Simulation summary

formula	space group	case	method	remark	result	experiment
tetragonal FeCuOTe	P4/nmm, no. 129	-	rev-vdW-DF2	-	mean atomic volume 18.0 A^3/atom	-
orthorhombic SnGe$_2$SiO$_8$	Immm, no. 71	-	PET-MAD-S 1.6 (machine-learned potential)	-	mean atomic volume 9.6 A^3/atom	-
trigonal SnCdCu$_2$O$_4$	P312, no. 149	+3% biaxial strain in the (10-10) plane, other dimensions held	PBEsol	-	density of states within about 0.4 eV of the Fermi energy 0.211 states/eV per atom; average in-plane stress (tensile positive) 8.551 GPa	-
tetragonal ordered Hf$_{0.75}$Zr$_{0.25}$O$_2$	P$\bar{4}$m2, no. 115	-	r²SCAN	-	mean atomic volume 11.0 A^3/atom	-
GaAl2BN4	P-6m2	at 3 GPa	PBE+D3(BJ)	-	mean atomic volume 11.1 A^3/atom	-
rhombohedral Ga$_2$Al$_2$PAs$_3$	R3m, no. 160	-	r²SCAN	-	calculated band gap E$_g$ 1.55 eV	-
rhombohedral GaIn$_3$As$_2$Sb$_2$	R3m, no. 160	-0.5% uniaxial strain along [11-20]	vdW-DF-cx	-	strain energy E$_s$ 0.106 meV atom⁻¹; uniaxial stress (tension positive) -0.268 GPa	-
monoclinic ZrO2	P21/c	-	PBE	-	effective mass of electrons 1.41 m₀	-
cubic potassium hexachlorotitanate (K$_2$TiCl$_6$)	Fm$\bar{3}$m, no. 225	on the lattice of Rb2TiCl6	HSE06	-	calculated direct band gap 3.540 eV	-
orthorhombic barium tin oxide (BaSnO$_3$)	Imma, no. 74	started as Imma	PBE0@PBE	-	calculated band gap E$_g$ 3.32 eV	BaSnO3 (perovskite, Pm-3m): band gap 3.1 eV
LiNbO3-type zinc metastannate	-	-	PET-OMat-S (machine-learned potential)	-	mean atomic volume 11.8 A^3/atom	-
monoclinic AgNa$_5$F$_6$	P2/m, no. 10	+2.4% uniaxial strain along [100], other dimensions held	PET-MAD-S 1.6 (machine-learned potential)	-	strain energy E$_s$ 1.971 meV atom⁻¹; uniaxial stress (tension positive) 2.039 GPa	-
monoclinic GaEuO$_3$	C2/m, no. 12	-	SevenNet-l3i5 (machine-learned potential)	-	enthalpy of formation -2.27 eV atom⁻¹	-
In	I4/mmm	+3.6% biaxial strain in the (001) plane	LDA	-	density of states within about 0.2 eV of the Fermi energy 0.505 states/eV per atom; average Fermi velocity 13.48 10⁵ m/s	-
cubic RuNi	Pm$\bar{3}$m, no. 221	at 1.5 GPa	PBEsol	-	mean atomic volume 11.9 A^3/atom	-
hexagonal ZnCdSSe	P$\bar{6}$m2, no. 187	-	rev-vdW-DF2	-	enthalpy of formation -0.37 eV atom⁻¹	-
B3N2P	Cm	-	rev-vdW-DF2	-	a 4.671 Å; b-axis length 8.183 Å; lattice parameter c 3.284 Å; density 2.621 g/cm3; mean NN distance 1.547 Å; lattice angle β of the conventional cell 112.7 deg	-
orthorhombic ordered In$_{0.5}$Ga$_{0.5}$N	Pmn2$_1$, no. 31	+1% biaxial strain in the (001) plane	PBE	doubtful: the gap is so narrow that the bands may be inverted	hole effective mass m$_h$* harmonically averaged over directions 0.128 m₀	-
WMoO6	P21	-3% uniaxial strain along [010]	PET-OMAD-S (machine-learned potential)	-	mean atomic volume 13.6 A^3/atom	-
rhombohedral ordered Ca$_{0.5}$Sr$_{0.5}$F$_2$	R$\bar{3}$m, no. 166	-	PW91	-	mean atomic volume 15.3 A^3/atom	-
monoclinic ScIn$_5$N$_6$	Cm, no. 8	-	GFN1-xTB (tight binding)	-	bulk elastic modulus 76 GPa	-
hexagonal NbMoS$_4$	P$\bar{6}$m2, no. 187	on the lattice of MoReS4	PBE	-	calculated band gap E$_g$ 0.00 eV	-
trigonal tellurium	-	+2% biaxial strain in the (0001) plane, other dimensions held	CHGNet 0.3.0 (machine-learned potential)	doubtful: it relaxed to a cell whose proportions differ from the given one's by over 8%; without LO-TO splitting	ω$_{max}$(Γ) 125 cm⁻¹	unstrained Te (trigonal, P3121): highest zone-centre phonon 140 cm⁻¹ (300 K, Raman scattering)
trigonal zinc silicon nitride (ZnSiN$_2$)	P3m1, no. 156	at 3 GPa	PBEsol	-	calculated band gap E$_g$ 0.68 eV	-
cubic PbSnSr$_6$O$_2$	Fm$\bar{3}$m, no. 225	-	SevenNet-0 (machine-learned potential)	-	G$_{VRH}$ 20.19 GPa; E$_{Hill}$ 52.42 GPa; single-crystal elastic constant C11 65.67 GPa; single-crystal elastic constant C12 32.08 GPa; single-crystal elastic constant C44 22.84 GPa; Voigt-Reuss-Hill Poisson ratio ν$_{VRH}$ 0.298	-
cubic BiTiBaLiO$_6$	F$\bar{4}$3m, no. 216	at 12 GPa	GLLB-SC	-	effective mass of electrons 0.42 m₀	-
rhombohedral Ni$_3$PtCo$_3$	R3m, no. 160	-1% uniaxial strain along [0001]	PET-OMat-S (machine-learned potential)	-	strain energy E$_s$ 1.159 meV atom⁻¹; uniaxial stress (tension positive) -3.208 GPa	-
hexagonal YGaN$_2$	P$\bar{6}$m2, no. 187	-	PET-OMat-S (machine-learned potential)	-	mean atomic volume 14.8 A^3/atom	-
cubic perovskite PbSnO3	Pm-3m	-	LAK	-	bulk elastic modulus 168 GPa	-
delta-SnAu	P6$_3$/mmc, no. 194	+2% uniaxial strain along [11-20]	r²SCAN	-	density of states within about 0.2 eV of the Fermi energy 0.316 states/eV per atom; average Fermi velocity 11.75 10⁵ m/s; uniaxial stress (tension positive) 0.680 GPa	-
Pd2Au	Immm	+2.25% shear strain between [100] and [010]	PBEsol	-	density of states within about 0.2 eV of the Fermi energy 1.322 states/eV per atom; strain energy E$_s$ 1.934 meV atom⁻¹; σ$_{shear}$ 1.795 GPa	-
In7Sb	P-6m2	-	PBE+D3	doubtful: it includes the strain energy of another functional's geometry	enthalpy of formation 0.02 eV atom⁻¹	-